With r²SCAN, we obtain for HeLu₂Hf₂O₇ [Fd-3m] a volume of 11.8 Å³ per atom.
With r²SCAN, we obtain for hcp Tm [P63/mmc] a volume of 30.6 Å³ per atom. Measurements on it find a volume of 30.27 Å³/atom (diffraction).